First-principles data

formula, symmetry, system, experiment, theory, remark, result
β-trigermanium tetranitride, -, +1.2% (0001) biaxial strain, -, r2SCAN, -, mean electron effective mass 0.23 m_e
La1 O6 Sc2 Y1, P4/mmm, -, -, PET-OMat-S (machine-learned potential), without LO-TO splitting, highest zone-center phonon frequency 803 cm-1
C5 Hf2 Si3, P3m1, -, -, PET-OMAD-S+D3(BJ) (machine-learned potential), -, shear modulus (Hill average) 47.66 GPa; Young's modulus (Hill average) 131.5 GPa; elastic constant C11 333.2 GPa; elastic constant C12 99.01 GPa; elastic constant C13 96.29 GPa; elastic constant C33 388.8 GPa
C1 Hf2 N2 Zr1, C2, -, -, PBEsol, doubtful: it includes the strain energy of another functional's geometry, formation energy -1.65 eV/atom
Eu1 Mn1 Se2, Pnma, -, -, PBE+U, -, formation energy -1.42 eV/atom
PbO (plumbous oxide), -, "free-standing 2D crystal, both in-plane lattice constants changed by +1%", -, PBE, -, electron affinity 1.73 eV
Y₂O₂Se (yttrium oxyselenide), P-3m1, -2% uniaxial deformation along [0001], -, PBE, -, static dielectric constant 14.3
sinoite (disilicon dinitride oxide), -, -, volume 11.82 Å³/atom (diffraction), PET-MAD-S 1.6+D3(BJ) (machine-learned potential), -, volume 11.8 Å³/atom
Ge1 N4 Sn2, P2₁/m, applied [100]–[010] shear of +1.8%, -, PBEsol, doubtful, hole mass (harmonic mean over directions) 5.102 m_e
Cd2 F6 Hg1, P-3m1, -, -, SevenNet-l3i5 (machine-learned potential), -, volume 14.2 Å³/atom
TaNbMo6, P4/mmm, -, -, PET-OMat-S (machine-learned potential), -, formation energy 0.23 eV/atom
MoWS4, -, "sheet, +3% biaxial strain in its plane", -, PBEsol, -, lowest optical phonon at the zone centre (negative if imaginary) 135.5 cm⁻¹
Pt1 S4 Sn1, P-3m1, +2% (0001) biaxial strain, -, PET-OMAD-S+D3(BJ) (machine-learned potential), doubtful: it relaxed to a cell whose proportions differ from the given one's by over 8%, "energy relative to the unstrained cell 6.756 meV/atom; mean in-plane stress, positive in tension 3.041 GPa"
Te5 Tl2, I4/m, -, -, rev-vdW-DF2, -, shear modulus (Hill average) 12.64 GPa; Young's modulus (Hill average) 31.22 GPa; elastic constant C11 38.31 GPa; elastic constant C12 8.75 GPa; elastic constant C13 10.18 GPa; elastic constant C33 42.34 GPa
NbP (niobium monophosphide), I4₁md, "+1.5% biaxial strain parallel to (110), zero out-of-plane strain", "unstrained NbP (I41md): band gap 0 eV (a metal, no gap)", LDA, -, calculated band gap 0.00 eV
Co2 K1 O6 Y1, P4/mmm, -, -, AM05, -, density of states within about 0.2 eV of the Fermi level 0.714 states/eV per atom; spin polarisation near the Fermi level -49.53 %; largest spin moment on one atom 1.417 μB
CsW2N6, Fd-3m, at 10 GPa, -, PBE, -, lattice constant a 10.38 Å; density 6.943 g/cm³; mean distance to the nearest neighbour 2.093 Å; shortest distance from W to its first shell of neighbours 1.951 Å; longest distance from W to its first shell of neighbours 1.951 Å; change in volume -9.878 %
C2 Ta1 V1, P-6m2, at 3 GPa, -, PBEsol, -, volume 9.8 Å³/atom
ScNbO4, Cmmm, +6.75% shear strain between [001] and [100], -, r2SCAN, -, mean electron effective mass 0.87 m_e
Br6 Cs2 Hf1 Ti1, P-3m1, -, -, WC, -, density of states within about 0.2 eV of the Fermi level 0.326 states/eV per atom; spin polarisation near the Fermi level -20.08 %; largest spin moment on one atom 1.225 μB
In₂O₃ (indium sesquioxide), P-3m1, -, In2O3 (R-3c): volume 12.61 Å³/atom (diffraction), r2SCAN, -, volume 12.3 Å³/atom
Au1 In3 Pd4, P-6m2, -, -, PBE, -, calculated band gap 0.00 eV
Pb1 S1 Se1 Zn1, P4/mmm, same cell size and shape as PbCdSSe, -, LDA, -, calculated band gap 0.00 eV
MnTe (manganese monotelluride), I-4m2, at 3 GPa, MnTe (P63/mmc) at ambient pressure: volume 25.25 Å³/atom (diffraction), MACE-MPA-0 (machine-learned potential), doubtful, volume 30.3 Å³/atom